Simulation summary

[r2SCAN] PtGe2 (Pnnm): unit cell dimension a = 5.763 Å, b lattice parameter = 6.218 Å, c-axis lattice parameter = 2.970 Å, mass per unit volume = 10.62 g/cm^3, average nearest-neighbor distance ⟨d_NN⟩ = 2.506 Å, shortest interatomic distance = 2.500 Å; vs observed: a = 5.779, b = 6.197, c = 2.914 Å (diffraction, on the paper's own axes)
[PBEsol] CdInAsS (R3m), (11-20) surface, 8.5 Å film: surface energy = 0.45 J/m^2
[LDA] Al3NiRhPt (I4/mmm) (remark: doubtful: it includes the strain energy of another functional's geometry): formation enthalpy = -0.92 eV/atom
[optB88-vdW] AuAgCs2Te2 (P-6m2), K_Cs, 1 in 8 (remark: doubtful: it includes the strain energy of another functional's geometry): substitutional energy = 0.36 eV